DFT results

formula  space group  system  theory  remark  result  experiment
Cu$_{2}$SiSe$_{3}$  No. 44  -  DFT-LDA  doubtful: it includes the strain energy of another functional's geometry  E$_{form}$ -0.27 eV/atom  -
Ti$_{2}$Pt$_{2}$Ni$_{2}$InAl  No. 115  -0.5% uniaxial strain along [001]  r2SCAN meta-GGA  -  electronic DOS in a window of about ±0.2 eV centered on the Fermi energy 0.746 states/eV per atom  -
magnesium mercury zinc selenide (Mg$_{2}$HgZn$_{5}$Se$_{8}$)  No. 156  -  HSE06 hybrid DFT  -  lowest zone-centre optic mode frequency (negative when imaginary) 18.86 cm-1  -
tantalum niobium tungsten oxide (TaNb$_{2}$WO$_{6}$)  No. 146  -  DFT-LDA  doubtful: it includes the strain energy of another functional's geometry  E$_{form}$ -2.37 eV/atom  -
27R-SiC  R3m  +1.5% uniaxial strain along [1-100]  SOGGA  -  V/N 10.4 A^3/atom  unstrained SiC (27-layer polytype, R3m): volume = 10.34 Å³/atom (diffraction)
Ta-Au compound Ta$_{4}$Au  No. 87  -  vdW-DF2  -  V/N 19.2 A^3/atom  -
rhombohedral Bi2Te3  R-3m  -  rVV10  without LO-TO splitting  highest Γ-point phonon frequency 133 cm-1  highest zone-centre phonon = 137.6 cm⁻¹ (4 K, Raman scattering)
TaNb2Mo2Rh  I4mm  -  WC  doubtful: it includes the strain energy of another functional's geometry  mixing enthalpy with respect to P4/mmm Ta$_{3}$Mo$_{2}$Rh and P4/mmm Nb$_{3}$Mo$_{2}$Rh 0.394 meV/atom  -
thallium rubidium mercury telluride (TlRbHgTe)  No. 216  -  DFT (PBEsol)  -  lowest zone-centre optic mode frequency (negative when imaginary) 35.38 cm-1; strong-absorption onset (α = 10 μm⁻¹) 1.442 eV; optical reflectivity at a wavelength of 589 nm 47.76 %; real part of the complex refractive index at 589 nm 4.317; absorption index k at 589 nm 2.187; real part of the complex refractive index at 193 nm 0.694  -
SnPbGe$_{3}$Si$_{3}$  No. 6  -  DFT (PBEsol)  without LO-TO splitting  highest Γ-point phonon frequency 352 cm-1  -
lanthanum iridium hydride (LaIrH$_{6}$)  No. 166  -  DFT (PBEsol)  -  reciprocal of the direction-averaged inverse hole effective mass 0.424 m0; modulus of rigidity (Hill average) 48.86 GPa; polycrystalline Young's modulus (Hill) 120.4 GPa; elastic stiffness c11 156.3 GPa; elastic stiffness c12 40.95 GPa  -
aluminum zinc phosphide (Al$_{3}$Zn$_{5}$P$_{4}$)  No. 8  -  r2SCAN meta-GGA  -  electronic DOS in a window of about ±0.4 eV centered on the Fermi energy 0.327 states/eV per atom; maximum zone-centre phonon frequency ω$_{max}$ of the modelled cell 432.6 cm-1  -
Cd4SnS3Se2  Imm2  on the lattice of Pb4SnS3Se2  DFT (PBEsol)  -  mean nearest-neighbour distance 2.669 Å; mean bond length between the Cd site and its 6 nearest neighbours 2.998 Å  -
NbRhGe  F-43m  +1% uniaxial strain along [110]  DFT (PBEsol)  without LO-TO splitting  highest Γ-point phonon frequency 248 cm-1  -
K$_{2}$TiF$_{4}$Cl$_{2}$  No. 12  -  r2SCAN meta-GGA  doubtful  electron effective mass 9.15 m0  -
scandium niobium boride (Sc$_{2}$NbB$_{6}$)  No. 191  -  HSE06 hybrid DFT  -  electronic DOS in a window of about ±0.2 eV centered on the Fermi energy 0.146 states/eV per atom  -
Tl$_{2}$PdF$_{3}$Br  No. 38  -  DFT (PBEsol)  doubtful  mean clamped-ion dielectric constant 4.254; directionally averaged long-wavelength refractive index 2.062  -
Cu$_{2}$GeS$_{2}$Se  No. 44  +0.5% biaxial strain in the (001) plane  HSE06 hybrid DFT  -  V/N 19.8 A^3/atom  -
ZrO2  Pca21  -  r2SCAN meta-GGA  without LO-TO splitting  highest Γ-point phonon frequency 724 cm-1  ZrO2 (monoclinic, P21/c): highest zone-centre phonon = 757 cm⁻¹ (highest Raman-active mode, Raman spectroscopy)
molybdenum monophosphide  No. 194  -  MS2  -  V/N 14.4 A^3/atom  MoP (P-6m2): volume = 14.35 Å³/atom (diffraction)
In$_{4}$NPAs$_{2}$  No. 160  -2% uniaxial strain along [1-100]  SevenNet-0 (machine-learned potential)  -  lowest zone-centre optic mode frequency (negative when imaginary) 23.27 cm-1  -
lutetium gold germanide (LuAuGe)  No. 186  +2% uniaxial strain along [1-100], other dimensions held  r2SCAN meta-GGA  -  calculated E$_{gap}$ 0.00 eV  -
L21 Co$_{2}$FeAl  -  -1% biaxial strain in the (001) plane  r2SCAN meta-GGA  -  V/N 11.2 A^3/atom  -
NbTi$_{2}$SiC$_{4}$  No. 156  -  r2SCAN+D3(BJ)  -  E$_{form}$ -0.21 eV/atom  -